r²SCAN+U+rVV10 run on CoHgKCl6 in No. 5 finished: theoretical energy band gap = 1.31 eV
HSE06 run on Ca2Ga1.5Al0.5O5 in Ima2, random alloy finished: theoretical energy band gap = 4.38 eV
HSE06 run on W(Te0.25Se0.75)2 in No. 194, randomly substituted solid solution finished: theoretical energy band gap = 1.47 eV
HSE06 run on Y0.5Gd1.5O3 in Ia-3, random alloy finished: theoretical energy band gap = 5.27 eV
HSE06 run on CuAl0.643B0.357Se2 in No. 122, randomly substituted solid solution finished: theoretical energy band gap = 2.40 eV
HSE06 run on Gd0.625Y0.375TaO4 in No. 15, randomly substituted solid solution finished: theoretical energy band gap = 5.72 eV
r²SCAN+rVV10 run on Na2TeCl6 in No. 148 finished: theoretical energy band gap = 3.31 eV
HSE06 run on VNbO5 in C2/c, random alloy finished: theoretical energy band gap = 3.09 eV
r²SCAN+rVV10 run on Pt2TeSe3 in No. 12 finished: theoretical energy band gap = 0.11 eV
r²SCAN+rVV10 run on C6H16Ag2Cl4N2 in P21/c finished: theoretical energy band gap = 3.41 eV
HSE06 run on WS1.273Te0.727 in R3m, random alloy finished: theoretical energy band gap = 1.59 eV
HSE06 run on InGaSe (In content 75%) in No. 160, randomly substituted solid solution finished: theoretical energy band gap = 1.29 eV
HSE06 run on Ge0.75Pt0.25O2 in No. 136, randomly substituted solid solution finished: theoretical energy band gap = 3.10 eV
HSE06 run on Cu3Sb0.5As0.5S4 in No. 121, randomly substituted solid solution finished: theoretical energy band gap = 0.59 eV
HSE06 run on Zr0.75Sn0.25O2 in P21/c, random alloy finished: theoretical energy band gap = 5.00 eV
HSE06 run on Cu3VAsO8 in No. 2, randomly substituted solid solution finished: theoretical energy band gap = 3.41 eV
HSE06 run on CuIn0.375Ga0.625Se2 in No. 122, randomly substituted solid solution finished: theoretical energy band gap = 1.10 eV
r2SCAN run on Bi4O7 in No. 2 finished: theoretical energy band gap = 1.53 eV [measured: band gap 1.82 eV (powder, UV-vis diffuse reflectance)]
HSE06 run on Ba0.65Sr0.35MoO4 in No. 88, randomly substituted solid solution finished: theoretical energy band gap = 5.45 eV
r2SCAN run on Ta5B6 in Cmmm finished: theoretical energy band gap = 0.00 eV
r2SCAN run on Ag2CdGeS4 in Pmn21 finished: theoretical energy band gap = 1.08 eV [measured: Ag2CdGeS4 (orthorhombic): band gap 2.32 eV]
HSE06 run on CdZnSe (Cd content 36.4%) in No. 186, randomly substituted solid solution finished: theoretical energy band gap = 2.08 eV
r2SCAN run on Al4CO4 in No. 36 finished: theoretical energy band gap = 4.34 eV
HSE06 run on Ca0.25Sr0.75SiO3 in P-1, random alloy finished: theoretical energy band gap = 6.25 eV